{"formula": "Na2SrGeCl6", "sg": "R3", "case": "on the lattice of Ag2SrGeCl6", "xc": "DD-r2SCANH", "calculated lowest direct bandgap [eV]": 6.543}
{"formula": "MgHgS2", "sg": "C2/m", "xc": "GW (G0W0@PBEsol)", "calculated lowest direct bandgap [eV]": 3.279}
{"formula": "trigonal La4Y2O9", "sg": "P-3m1, no. 164", "xc": "DD-RSH-CAM", "calculated lowest direct bandgap [eV]": 6.595}
{"formula": "triclinic Na2HgBr2I2", "sg": "P1, no. 1", "case": "with the lattice vectors of Ag2HgBr2I2", "xc": "DFT-HSE06", "calculated lowest direct bandgap [eV]": 3.232}
{"formula": "MgTiIrGa", "sg": "F-43m", "case": "+2% uniaxial strain along [111]", "xc": "DFT-HSE06", "calculated lowest direct bandgap [eV]": 1.699, "strain energy Es [meV atom⁻¹]": 4.777, "uniaxial stress (+ tensile, − compressive) [GPa]": 5.128}
{"formula": "tetragonal K2Li2SSe", "sg": "P4mm, no. 99", "xc": "RS-DDH", "calculated lowest direct bandgap [eV]": 4.669}
{"formula": "rhombohedral AcTlSe2", "sg": "R-3m, no. 166", "xc": "DFT-PBEsol", "calculated lowest direct bandgap [eV]": 1.641}
{"formula": "trigonal Mg2TiO4", "sg": "P-3m1, no. 164", "xc": "DFT-HSE06", "calculated lowest direct bandgap [eV]": 6.128}
{"formula": "trigonal ordered Ga0.5Al0.5N", "sg": "P3m1, no. 156", "xc": "DFT-HSE06", "calculated lowest direct bandgap [eV]": 4.224}
{"formula": "rhombohedral RaSnF6", "sg": "R-3, no. 148", "case": "pressurized to 3 GPa", "xc": "DFT-HSE06", "calculated lowest direct bandgap [eV]": 7.840}
{"formula": "tetragonal ordered Zn0.25Cd0.75S", "sg": "I-42m, no. 121", "xc": "DFT-PBEsol", "calculated lowest direct bandgap [eV]": 1.194}
{"formula": "cubic HfAuGa", "sg": "F-43m, no. 216", "xc": "GW (G0W0@r2SCAN)", "calculated lowest direct bandgap [eV]": 1.411}
{"formula": "tetragonal AgCuIn2Te4", "sg": "I-42m, no. 121", "case": "(001) plane strained biaxially by +2%", "xc": "DFT-HSE06", "calculated lowest direct bandgap [eV]": 0.586, "strain energy Es [meV atom⁻¹]": 4.054, "average in-plane stress (σxx + σyy)/2 (tensile > 0) [GPa]": 0.990}
{"formula": "Ga2S3", "sg": "Imm2", "case": "+0.5% biaxial strain in the (001) plane", "xc": "GW (G0W0@r2SCAN)", "calculated lowest direct bandgap [eV]": 3.179, "measured": "unstrained Ga2S3 (monoclinic, Cc): band gap 3.05 eV (single crystal, 300 K, thermoreflectance)"}
{"formula": "Sn3S5Se", "sg": "R3", "xc": "rVV10", "calculated lowest direct bandgap [eV]": 0.983}
{"formula": "monoclinic Ag2Bi2S3Se", "sg": "C2, no. 5", "xc": "DFT-HSE06", "calculated lowest direct bandgap [eV]": 1.281}